Simulation summary

ordered Cd₀.₅Zn₀.₅O (space group R3m, #160) was studied in PBE, where its formation energy per atom equals -1.2 eV atom⁻¹. Within PBE, As4 Na4 Pd1 Pt1 (space group C2/m, #12) is found to have a volume of 23 Å³ per atom. Experimentally, V2O5 (Pmmn) has a band gap of 2.17 eV (n-type, bulk oxide). Sn substituting for V in alpha-V2O5 (space group Pmmn) (25% Sn) was studied in optB86b-vdW (remark: doubtful: the moment doesn't fit the electron count, so bands are partly filled on this k-mesh), where its theoretical largest Eg near the Fermi energy equals 1.145 eV and its theoretical energy gap between occupied and unoccupied states equals 0.000 eV. Al5InGa2P2As6 (space group Pm) was studied in PBEsol, where its average distance between In and its 4 nearest neighbours equals 2.583 Å and its average distance between Al and its 4 nearest neighbours equals 2.435 Å. Within PBEsol, ordered TiGe₀.₅Si₁.₅ (space group C222, #21) is found to have a unit-cell parameter a of 8.273 Å, a unit-cell edge length b of 8.558 Å and a c of 4.819 Å. A Cl-for-B substitution (Cl_B) in B2 C2 Y1 (space group P4/mbm, #127) (1 of 16 replaced) was studied in PBE (remark: doubtful: it includes the strain energy of another functional's geometry), where its energy of substitution equals 5.5 eV. Within B3LYP, ordered SrHf₀.₂₅Ti₀.₂₅Zr₀.₅O₃ (space group P4/m, #83) is found to have a theoretical energy band gap of 4.5 eV. Within HSE06@PBE, a neutral S vacancy (site 2 of 8) in HfZrSn2S8 (space group P3m1) (36-atom cell) is found to have a theoretical largest Eg near the Fermi energy of 1.465 eV and a theoretical energy gap between occupied and unoccupied states of 1.465 eV. Ag2 Al5 (space group R-3m, #166) was studied in EAM (force field), where its C44 equals 25.96 GPa, its isotropic Poisson ratio (VRH) equals 0.355, its longitudinal acoustic velocity (polycrystalline average) equals 5.001 km/s, its polycrystalline transverse sound velocity equals 2.370 km/s and its Debye temperature from elastic constants equals 310.8 K. C3 Hf1 Ta2 (space group P-3m1, #164) was studied in PBEsol, where its volume equals 11 Å³ per atom. Within PBEsol+U, LiVF3 (space group R3c) is found to have a theoretical largest Eg near the Fermi energy of 2.559 eV and a theoretical energy gap between occupied and unoccupied states of 2.559 eV. S substituting for As in FeAs2 (space group Pnnm) (1 in 16) was studied in PBE, where its total spin moment ms of the cell equals 0.983 μB and its largest local magnetic moment (spin contribution) equals 0.442 μB. Cu4 Zn1 (space group I4/m, #87) was studied in r2SCAN+D4, where its density of states within about 0.2 eV of the Fermi energy equals 0.278 states/eV per atom. A 2D slab of 3R-MoSSe (space group R3m, #160) (1-layer) was studied in SCAN, where its theoretical minimum vertical band gap equals 1.767 eV. A neutral C monovacancy (V_C) in C1 Hf2 N2 Zr1 (space group P-3m1, #164) (simulation box of 24 atoms) was studied in revPBE, where its density of states within about 0.4 eV of the Fermi energy equals 0.290 states/eV per atom. O4 Sn1 Ti1(100) surface (space group I-4m2, #119) (3.8 Å slab) was studied in HSE03, where its theoretical minimum vertical band gap equals 4.743 eV. B4 Ir1 Mn1(110) surface (space group Pmm2, #25) (7.3 Å slab) was studied in PBE (remark: doubtful), where its surface formation energy equals 2.0 J/m². Au2 Ti1(110) surface (space group I4/mmm, #139) (12.1 Å slab) was studied in LDA, where its density of states within about 0.2 eV of the Fermi energy equals 0.780 states/eV per atom and its largest local magnetic moment (spin contribution) equals 0.001 μB. A neutral Si monovacancy (V_Si) in FeB-type titanium monosilicide (32-site supercell, μ_Si at the Si-rich limit) was studied in PBE, where its defect formation energy equals 2.7 eV. Within PBE, a Ta-for-Mo substitution (Ta_Mo) (site 1 of 2) in Mo2 Nb2 W3 (space group Fmm2, #42) (with 12.5% tantalum) is found to have a density of states within about 0.4 eV of the Fermi energy of 0.591 states/eV per atom. Within PBE, Ni1 Si1 Ti1(110) surface (space group F-43m, #216) (3.9 Å slab) is found to have an average nearest-neighbor distance ⟨dNN⟩ of 2.283 Å, a film thickness (nucleus to nucleus) of 1.952 Å and a shortest interatomic distance of 2.232 Å. Within mBJ, a neutral Ge monovacancy (V_Ge) in rutile germanium dioxide (space group P4₂/mnm, #136) (simulation box of 24 atoms) is found to have a total spin moment ms of the cell of 4 μB and a largest local magnetic moment (spin contribution) of 0.644 μB. In the lab, La1 O1 S1 (Cmce) shows a = 13.215, b = 5.943, c = 5.938 Å (diffraction, on the paper's own axes). La1 O1 S1 (space group Cmce, #64) was studied in r²SCAN, where its unit-cell parameter a equals 13.25 Å, its unit-cell edge length b equals 5.945 Å, its c equals 5.940 Å, its density ρ equals 5.308 g/cm³, its average nearest-neighbor distance ⟨dNN⟩ equals 2.289 Å and its shortest interatomic distance equals 2.093 Å. Within PBE, ordered Hf₀.₅Zr₀.₅N(010) surface (space group C2/m, #12) (6.4 Å slab) is found to have a density of states within about 0.2 eV of the Fermi energy of 0.618 states/eV per atom.